Computed values

## LaRuAsO (space group P4/nmm, No. 129)
r2SCAN results
remark: metallic, and in good metals electrons carry most of the heat
Wiedemann–Franz estimate of κ_e at T = 300 K: 25 W/m-K
Pugh ratio (K/G): 2.07
longitudinal wave velocity: 4.77 km s⁻¹
shear-wave speed c_s: 2.59 km s⁻¹
average sound speed v_avg: 2.89 km s⁻¹
Debye characteristic temperature: 326 K
minimum lattice thermal conductivity κ_min: 0.80 W/m-K
experimental value: Debye temperature = 330 K (ZrCuSiAs type, tetragonal, ceramic, calorimetric, low-temperature heat capacity)

## L12 TaIr3
r2SCAN results
remark: metallic, and in good metals electrons carry most of the heat
Wiedemann–Franz estimate of κ_e at T = 300 K: 94 W/m-K
Pugh ratio (K/G): 1.53
longitudinal wave velocity: 5.57 km s⁻¹
shear-wave speed c_s: 3.29 km s⁻¹
average sound speed v_avg: 3.65 km s⁻¹
Debye characteristic temperature: 442 K
minimum lattice thermal conductivity κ_min: 1.1 W/m-K

## AgAu5Zn (space group P4/mmm, No. 123)
r2SCAN results
remark: metallic, and in good metals electrons carry most of the heat
Wiedemann–Franz estimate of κ_e at T = 300 K: 100 W/m-K
Pugh ratio (K/G): 7.28
longitudinal wave velocity: 3.08 km s⁻¹
shear-wave speed c_s: 1.05 km s⁻¹
average sound speed v_avg: 1.20 km s⁻¹
Debye characteristic temperature: 136 K
minimum lattice thermal conductivity κ_min: 0.42 W/m-K

## Ca2Pt6B (space group Fm-3m, No. 225)
r2SCAN results
remark: metallic, and in good metals electrons carry most of the heat
Wiedemann–Franz estimate of κ_e at T = 300 K: 49 W/m-K
Pugh ratio (K/G): 3.35
longitudinal wave velocity: 4.04 km s⁻¹
shear-wave speed c_s: 1.87 km s⁻¹
average sound speed v_avg: 2.10 km s⁻¹
Debye characteristic temperature: 249 K
minimum lattice thermal conductivity κ_min: 0.68 W/m-K

## PdBe5 (space group F-43m, No. 216)
r2SCAN results
remark: metallic, and in good metals electrons carry most of the heat
Wiedemann–Franz estimate of κ_e at T = 300 K: 31 W/m-K
Pugh ratio (K/G): 1.07
longitudinal wave velocity: 8.51 km s⁻¹
shear-wave speed c_s: 5.49 km s⁻¹
average sound speed v_avg: 6.03 km s⁻¹
Debye characteristic temperature: 866 K
minimum lattice thermal conductivity κ_min: 2.5 W/m-K

## Th3B2C3 (space group P2/m, No. 10)
r2SCAN results
remark: metallic, and in good metals electrons carry most of the heat
Wiedemann–Franz estimate of κ_e at T = 300 K: 15 W/m-K
Pugh ratio (K/G): 1.55
longitudinal wave velocity: 4.92 km s⁻¹
shear-wave speed c_s: 2.90 km s⁻¹
average sound speed v_avg: 3.21 km s⁻¹
Debye characteristic temperature: 378 K
minimum lattice thermal conductivity κ_min: 0.93 W/m-K

## ScPd5Sb (space group P4/mmm, No. 123)
r2SCAN results
remark: metallic, and in good metals electrons carry most of the heat
Wiedemann–Franz estimate of κ_e at T = 300 K: 46 W/m-K
Pugh ratio (K/G): 2.69
longitudinal wave velocity: 4.78 km s⁻¹
shear-wave speed c_s: 2.39 km s⁻¹
average sound speed v_avg: 2.68 km s⁻¹
Debye characteristic temperature: 309 K
minimum lattice thermal conductivity κ_min: 0.80 W/m-K

## Zr6CoSe2 (space group P-62m)
r2SCAN results
remark: metallic, and in good metals electrons carry most of the heat
Wiedemann–Franz estimate of κ_e at T = 300 K: 17 W/m-K
Pugh ratio (K/G): 1.81
longitudinal wave velocity: 5.53 km s⁻¹
shear-wave speed c_s: 3.12 km s⁻¹
average sound speed v_avg: 3.47 km s⁻¹
Debye characteristic temperature: 385 K
minimum lattice thermal conductivity κ_min: 0.91 W/m-K

## Zr2Ti2C3 (space group C2/m, No. 12)
r2SCAN results
remark: metallic, and in good metals electrons carry most of the heat
Wiedemann–Franz estimate of κ_e at T = 300 K: 31 W/m-K
Pugh ratio (K/G): 1.32
longitudinal wave velocity: 8.18 km s⁻¹
shear-wave speed c_s: 5.02 km s⁻¹
average sound speed v_avg: 5.54 km s⁻¹
Debye characteristic temperature: 694 K
minimum lattice thermal conductivity κ_min: 1.8 W/m-K

## LaCo2Ge2 (space group I4/mmm, No. 139)
r2SCAN results
remark: metallic, and in good metals electrons carry most of the heat
Wiedemann–Franz estimate of κ_e at T = 300 K: 37 W/m-K
Pugh ratio (K/G): 1.62
longitudinal wave velocity: 4.98 km s⁻¹
shear-wave speed c_s: 2.90 km s⁻¹
average sound speed v_avg: 3.21 km s⁻¹
Debye characteristic temperature: 370 K
minimum lattice thermal conductivity κ_min: 0.89 W/m-K
experimental value: Debye temperature = 370 K (single crystal, calorimetric, relaxation calorimetry)

## CaYAgZn (space group P4mm, No. 99)
r2SCAN results
remark: metallic, and in good metals electrons carry most of the heat
Wiedemann–Franz estimate of κ_e at T = 300 K: 23 W/m-K
Pugh ratio (K/G): 1.87
longitudinal wave velocity: 4.03 km s⁻¹
shear-wave speed c_s: 2.25 km s⁻¹
average sound speed v_avg: 2.51 km s⁻¹
Debye characteristic temperature: 259 K
minimum lattice thermal conductivity κ_min: 0.57 W/m-K

## Hf4CN3 (space group Pm-3m, No. 221)
r2SCAN results
remark: metallic, and in good metals electrons carry most of the heat
Wiedemann–Franz estimate of κ_e at T = 300 K: 50 W/m-K
Pugh ratio (K/G): 1.47
longitudinal wave velocity: 6.23 km s⁻¹
shear-wave speed c_s: 3.73 km s⁻¹
average sound speed v_avg: 4.12 km s⁻¹
Debye characteristic temperature: 539 K
minimum lattice thermal conductivity κ_min: 1.5 W/m-K

## Ta2AuAl (space group I4/mmm)
r2SCAN results
remark: metallic, and in good metals electrons carry most of the heat
Wiedemann–Franz estimate of κ_e at T = 300 K: 53 W/m-K
Pugh ratio (K/G): 3.52
longitudinal wave velocity: 4.26 km s⁻¹
shear-wave speed c_s: 1.93 km s⁻¹
average sound speed v_avg: 2.18 km s⁻¹
Debye characteristic temperature: 254 K
minimum lattice thermal conductivity κ_min: 0.69 W/m-K

## Ni2Pd (space group I4/mmm, No. 139)
r2SCAN results
remark: metallic, and in good metals electrons carry most of the heat
carrier thermal conductivity LσT at 300 K calculated with PBEsol: 260 W/m-K
Pugh ratio (K/G): 2.48
longitudinal wave velocity: 5.50 km s⁻¹
shear-wave speed c_s: 2.82 km s⁻¹
average sound speed v_avg: 3.15 km s⁻¹
Debye characteristic temperature: 409 K
minimum lattice thermal conductivity κ_min: 1.2 W/m-K

## Ca2Cu5Al5 (space group Pmmm, No. 47)
r2SCAN results
remark: metallic, and in good metals electrons carry most of the heat
Wiedemann–Franz estimate of κ_e at T = 300 K: 55 W/m-K
Pugh ratio (K/G): 1.49
longitudinal wave velocity: 6.23 km s⁻¹
shear-wave speed c_s: 3.71 km s⁻¹
average sound speed v_avg: 4.11 km s⁻¹
Debye characteristic temperature: 481 K
minimum lattice thermal conductivity κ_min: 1.2 W/m-K

## HfZrAl (space group P63/mmc, No. 194)
r2SCAN results
remark: metallic, and in good metals electrons carry most of the heat
Wiedemann–Franz estimate of κ_e at T = 300 K: 15 W/m-K
Pugh ratio (K/G): 1.79
longitudinal wave velocity: 4.91 km s⁻¹
shear-wave speed c_s: 2.78 km s⁻¹
average sound speed v_avg: 3.09 km s⁻¹
Debye characteristic temperature: 338 K
minimum lattice thermal conductivity κ_min: 0.79 W/m-K

## ErSi (space group Cmcm, No. 63)
r2SCAN results
remark: metallic, and in good metals electrons carry most of the heat
Wiedemann–Franz estimate of κ_e at T = 300 K: 33 W/m-K
Pugh ratio (K/G): 1.37
longitudinal wave velocity: 5.02 km s⁻¹
shear-wave speed c_s: 3.05 km s⁻¹
average sound speed v_avg: 3.37 km s⁻¹
Debye characteristic temperature: 365 K
minimum lattice thermal conductivity κ_min: 0.82 W/m-K

## Pd2TiIn (space group P4/mmm, No. 123)
r2SCAN results
remark: metallic, and in good metals electrons carry most of the heat
carrier thermal conductivity LσT at 300 K calculated with PBEsol: 17 W/m-K
Pugh ratio (K/G): 3.35
longitudinal wave velocity: 4.61 km s⁻¹
shear-wave speed c_s: 2.13 km s⁻¹
average sound speed v_avg: 2.40 km s⁻¹
Debye characteristic temperature: 279 K
minimum lattice thermal conductivity κ_min: 0.76 W/m-K

## SrZnInGa2 (space group Imm2, No. 44)
r2SCAN results
remark: metallic, and in good metals electrons carry most of the heat
Wiedemann–Franz estimate of κ_e at T = 300 K: 49 W/m-K
Pugh ratio (K/G): 1.57
longitudinal wave velocity: 4.07 km s⁻¹
shear-wave speed c_s: 2.39 km s⁻¹
average sound speed v_avg: 2.65 km s⁻¹
Debye characteristic temperature: 281 K
minimum lattice thermal conductivity κ_min: 0.62 W/m-K

## Ti2NbMo5 (space group I4/mmm, No. 139)
r2SCAN results
remark: metallic, and in good metals electrons carry most of the heat
Wiedemann–Franz estimate of κ_e at T = 300 K: 64 W/m-K
Pugh ratio (K/G): 4.52
longitudinal wave velocity: 5.64 km s⁻¹
shear-wave speed c_s: 2.33 km s⁻¹
average sound speed v_avg: 2.64 km s⁻¹
Debye characteristic temperature: 313 K
minimum lattice thermal conductivity κ_min: 0.91 W/m-K

## CaYAu2Ga4 (space group Amm2, No. 38)
r2SCAN results
remark: metallic, and in good metals electrons carry most of the heat
Wiedemann–Franz estimate of κ_e at T = 300 K: 31 W/m-K
Pugh ratio (K/G): 1.66
longitudinal wave velocity: 4.31 km s⁻¹
shear-wave speed c_s: 2.49 km s⁻¹
average sound speed v_avg: 2.76 km s⁻¹
Debye characteristic temperature: 307 K
minimum lattice thermal conductivity κ_min: 0.72 W/m-K

## HfZrRh6 (space group P4/mmm, No. 123)
r2SCAN results
remark: metallic, and in good metals electrons carry most of the heat
Wiedemann–Franz estimate of κ_e at T = 300 K: 64 W/m-K
Pugh ratio (K/G): 1.90
longitudinal wave velocity: 5.73 km s⁻¹
shear-wave speed c_s: 3.18 km s⁻¹
average sound speed v_avg: 3.55 km s⁻¹
Debye characteristic temperature: 427 K
minimum lattice thermal conductivity κ_min: 1.1 W/m-K

## Ag2CuSnS4 (space group I-4, No. 82)
r2SCAN results
remark: metallic, and in good metals electrons carry most of the heat
Wiedemann–Franz estimate of κ_e at T = 300 K: 13 W/m-K
Pugh ratio (K/G): 4.07
longitudinal wave velocity: 4.20 km s⁻¹
shear-wave speed c_s: 1.81 km s⁻¹
average sound speed v_avg: 2.04 km s⁻¹
Debye characteristic temperature: 217 K
minimum lattice thermal conductivity κ_min: 0.55 W/m-K

## VMo5Ge2 (space group P-4m2, No. 115)
r2SCAN results
remark: metallic, and in good metals electrons carry most of the heat
Wiedemann–Franz estimate of κ_e at T = 300 K: 34 W/m-K
Pugh ratio (K/G): 1.89
longitudinal wave velocity: 6.62 km s⁻¹
shear-wave speed c_s: 3.69 km s⁻¹
average sound speed v_avg: 4.10 km s⁻¹
Debye characteristic temperature: 499 K
minimum lattice thermal conductivity κ_min: 1.3 W/m-K